First-principles data

| compound | space group | case | functional | remark | result | experiment |
|---|---|---|---|---|---|---|
| LiPbTiH<sub>6</sub> | F-43m | +1% (001) biaxial strain | PBE | - | mass per unit volume 4.203 g/cm³; mean nearest-neighbor separation 1.933 angstrom; d<sub>min</sub>(Li–first shell) 1.882 angstrom; maximum first-shell bond length around lithium 1.934 angstrom; strain along the (001) plane normal -0.649 % | - |
| Li<sub>2</sub>FeO<sub>3</sub> | Cmc2<sub>1</sub> | - | PBE | doubtful: it includes the strain energy of another functional's geometry | formation energy from the elements -1.57 eV per atom | - |
| Ti | P6/mmm | -0.5% uniaxial strain along [11-20] | LDA | - | N(E) within ~0.2 eV of E<sub>F</sub> 1.032 states/eV per atom; ⟨v<sub>F</sub>⟩ 2.226 10⁵ m/s | - |
| AlCl3 (aluminium chloride) | C2/m, no. 12 | under biaxial strain of +0.75% in the (001) plane | PBE+D3 | - | atomic volume 23.3 Å^3/atom | unstrained AlCl3 (C2/m): volume 22.09 Å³/atom (diffraction) |
| Sr<sub>2</sub>ScTaO<sub>6</sub> | Amm2 | - | PBEsol | - | a 8.138 angstrom; b-axis length 5.698 angstrom; unit-cell parameter c 5.700 angstrom; mass per unit volume 6.246 g/cm³; mean nearest-neighbor separation 2.120 angstrom | - |
| La2RuAlO6 | P4/mmm | at 4 GPa | r2SCAN | - | computed E<sub>gap</sub> 0.00 eV | - |
| Fe<sub>3</sub>Co<sub>3</sub>Si<sub>2</sub> | R3m | +0.5% (0001) biaxial strain | MACE-MPA-0 (machine-learned potential) | - | strain energy 0.816 meV per atom; average in-plane stress (σ<sub>xx</sub> + σ<sub>yy</sub>)/2 (tensile > 0) 2.336 GPa | - |
| ordered ZnS<sub>0.5</sub>Se<sub>0.5</sub> | P-4m2 | +2.4% [001] uniaxial strain | PBE | - | a 3.921 angstrom; unit-cell parameter c 5.722 angstrom; mass per unit volume 4.563 g/cm³; mean nearest-neighbor separation 2.407 angstrom; d<sub>min</sub>(Se–first shell) 2.470 angstrom; maximum first-shell bond length around selenium 2.470 angstrom | - |
| Sr<sub>2</sub>RuBiO<sub>6</sub> | Fm-3m | - | r2SCAN | not the ground state | maximum local spin moment 2.141 μB | - |
| NiAs-type CrTe | P63/mmc | +2% uniaxial strain along [11-20] | HSE06 | - | computed E<sub>gap</sub> 0.00 eV | unstrained CrTe (B8_1 (NiAs type), P63/mmc): band gap 0 eV (metallic, no gap) |
| GeBi<sub>2</sub>Te<sub>4</sub> | - | two-dimensional structure | r2SCAN | doubtful | electron affinity χ 4.80 eV | - |
| Bi<sub>2</sub>S<sub>3</sub> | - | two-dimensional structure | LDA | - | average in-plane Young's modulus of the sheet 70.68 N/m | - |
| Ta2O5 | Pmmn | - | PBE | - | electron band mass 0.43 mₑ | - |
| AuInCr<sub>4</sub>Te<sub>8</sub> | F-43m | - | MACE-MPA-0 (machine-learned potential) | - | lowest optical phonon frequency at Γ (imaginary shown as negative) 52.22 cm-1 | - |
| CoAg | P-6m2 | -3.6% [1-100] uniaxial strain | PBE | - | net spin moment 0.86 μB/atom | - |
| V<sub>3</sub>CrO<sub>4</sub>F<sub>4</sub> | Ama2 | - | PBE+U | - | formation energy from the elements -2.80 eV per atom | - |